Computed values

compound & space group & system & functional & remark & result & experiment \\
\hline
Fe & Fm$\bar{3}$m & - & DFT-LDA & doubtful & elastic stiffness constant C$_{44}$ 279.9 GPa; ν$_{VRH}$ 0.256; isotropic aggregate V$_P$ 7.970 km/s; transverse sound velocity v$_t$ of the polycrystalline aggregate 4.563 km/s; Debye temperature derived from elastic moduli 709.5 K & Fe (Im-3m): transverse speed of sound = 3.24 km/s (polycrystal, 295 K); Fe (phase not stated): longitudinal speed of sound = 5950 m/s (polycrystal, 293 K, isotropic, unbounded solid), Debye temperature = 453 K (calorimetric, average over temperature range); Fe (α, bcc, Im-3m): Poisson's ratio = 0.28 \\
InGa2P2As & P3m1 & - & MACE-MPA-0 (machine-learned potential) & - & elastic stiffness constant C$_{44}$ 30.18 GPa & - \\
In$_7$Sb$_5$As$_2$ & R3m & - & PET-OMAD-S (machine-learned potential) & - & elastic stiffness constant C$_{44}$ 18.36 GPa & - \\
Cd$_6$S$_5$Se & P3m1 & - & PET-MAD-S 1.6 (machine-learned potential) & - & elastic stiffness constant C$_{44}$ 13.02 GPa; ν$_{VRH}$ 0.381; isotropic aggregate V$_P$ 4.031 km/s; transverse sound velocity v$_t$ of the polycrystalline aggregate 1.768 km/s; Debye temperature derived from elastic moduli 200.9 K & - \\
Ga$_3$PBiSb & P3m1 & - & PET-OMAD-S (machine-learned potential) & - & elastic stiffness constant C$_{44}$ 21.83 GPa; ν$_{VRH}$ 0.295; isotropic aggregate V$_P$ 3.741 km/s; transverse sound velocity v$_t$ of the polycrystalline aggregate 2.016 km/s; Debye temperature derived from elastic moduli 224.8 K & - \\
MoFeBa$_2$Se$_6$ & I4/m & - & PET-OMat-S (machine-learned potential) & - & elastic stiffness constant C$_{44}$ 7.59 GPa; ν$_{VRH}$ 0.327; isotropic aggregate V$_P$ 3.276 km/s; transverse sound velocity v$_t$ of the polycrystalline aggregate 1.660 km/s; Debye temperature derived from elastic moduli 187.0 K & - \\
W3MoO12 & P4/mmm & - & SevenNet-0 (machine-learned potential) & - & elastic stiffness constant C$_{44}$ 58.31 GPa & - \\
W & Im-3m & - & DFT (PBE) & - & elastic stiffness constant C$_{44}$ 144.8 GPa & C44 = 160.8 GPa (295 K, ultrasonic interferometry) \\
YCu2GaO4 & P-3m1 & on the lattice of ScCu2GaO4 & MACE-MPA-0 (machine-learned potential) & - & elastic stiffness constant C$_{44}$ 4.63 GPa; ν$_{VRH}$ 0.434 & - \\
PbSi$_4$Ge$_5$ & R3m & - & PET-OMat-S (machine-learned potential) & - & elastic stiffness constant C$_{44}$ 30.51 GPa; ν$_{VRH}$ 0.268; isotropic aggregate V$_P$ 4.663 km/s; transverse sound velocity v$_t$ of the polycrystalline aggregate 2.627 km/s; Debye temperature derived from elastic moduli 302.2 K & - \\
AlYSc$_2$O$_6$ & R3 & - & MACE-MPA-0 (machine-learned potential) & - & elastic stiffness constant C$_{44}$ 77.44 GPa; ν$_{VRH}$ 0.301; isotropic aggregate V$_P$ 8.003 km/s; transverse sound velocity v$_t$ of the polycrystalline aggregate 4.269 km/s; Debye temperature derived from elastic moduli 623.4 K & - \\
AlScN$_2$ & R$\bar{3}$m & - & SevenNet-0 (machine-learned potential) & - & elastic stiffness constant C$_{44}$ 114.8 GPa & - \\
SrCaLi$_2$H$_6$ & P4/mmm & - & PET-OMat-S (machine-learned potential) & - & elastic stiffness constant C$_{44}$ 47.47 GPa & - \\
AlMg$_4$Sr & P$\bar{6}$m2 & - & SevenNet-l3i5 (machine-learned potential) & - & elastic stiffness constant C$_{44}$ 10.22 GPa & - \\
In2GaAlAs4 (indium gallium aluminum arsenide) & P-42m & - & DFT (PBE) & - & elastic stiffness constant C$_{44}$ 38.71 GPa; ν$_{VRH}$ 0.253; empirically predicted hardness H$_V$ 4.554 GPa; isotropic aggregate V$_P$ 4.310 km/s; transverse sound velocity v$_t$ of the polycrystalline aggregate 2.478 km/s; Debye temperature derived from elastic moduli 275.0 K & - \\
rock-salt ScSb & - & - & revPBE & - & elastic stiffness constant C$_{44}$ 22.99 GPa; ν$_{VRH}$ 0.270; isotropic aggregate V$_P$ 4.518 km/s; transverse sound velocity v$_t$ of the polycrystalline aggregate 2.534 km/s; Debye temperature derived from elastic moduli 283.6 K & - \\
NbTaLiNaO$_6$ & R3 & - & MACE-MPA-0 (machine-learned potential) & - & elastic stiffness constant C$_{44}$ 47.56 GPa; ν$_{VRH}$ 0.259; isotropic aggregate V$_P$ 5.560 km/s; transverse sound velocity v$_t$ of the polycrystalline aggregate 3.172 km/s; Debye temperature derived from elastic moduli 460.7 K & - \\
LaYTe3 & P3m1 & - & MACE-MPA-0 (machine-learned potential) & - & elastic stiffness constant C$_{44}$ 21.83 GPa; ν$_{VRH}$ 0.382; isotropic aggregate V$_P$ 3.064 km/s; transverse sound velocity v$_t$ of the polycrystalline aggregate 1.339 km/s; Debye temperature derived from elastic moduli 136.7 K & - \\
Co3Ni2Si10 & I4/mmm & - & MACE-MPA-0 (machine-learned potential) & - & elastic stiffness constant C$_{44}$ 98.26 GPa; ν$_{VRH}$ 0.341; isotropic aggregate V$_P$ 7.601 km/s; transverse sound velocity v$_t$ of the polycrystalline aggregate 3.731 km/s; Debye temperature derived from elastic moduli 529.2 K & - \\
Pb$_3$C$_2$Ge & I$\bar{4}$m2 & - & PET-MAD-S 1.6 (machine-learned potential) & - & elastic stiffness constant C$_{44}$ 35.22 GPa & - \\
PbSrSn2O6 & P4/mmm & - & SevenNet-0 (machine-learned potential) & - & elastic stiffness constant C$_{44}$ 70.30 GPa; ν$_{VRH}$ 0.269; isotropic aggregate V$_P$ 5.779 km/s; transverse sound velocity v$_t$ of the polycrystalline aggregate 3.249 km/s; Debye temperature derived from elastic moduli 447.0 K & - \\
NiPtK$_4$H$_4$ & P4/mmm & - & MACE-MPA-0+D3(BJ) (machine-learned potential) & - & elastic stiffness constant C$_{44}$ 6.87 GPa & - \\
VHfN$_2$ & P$\bar{6}$ & - & PET-OMat-S (machine-learned potential) & - & elastic stiffness constant C$_{44}$ 125.5 GPa; ν$_{VRH}$ 0.283; isotropic aggregate V$_P$ 6.522 km/s; transverse sound velocity v$_t$ of the polycrystalline aggregate 3.588 km/s; Debye temperature derived from elastic moduli 535.5 K & - \\
Bi$_2$InScO$_6$ & R3 & - & MACE-MPA-0 (machine-learned potential) & - & elastic stiffness constant C$_{44}$ 35.09 GPa; ν$_{VRH}$ 0.307; isotropic aggregate V$_P$ 4.173 km/s; transverse sound velocity v$_t$ of the polycrystalline aggregate 2.202 km/s; Debye temperature derived from elastic moduli 299.8 K & - \\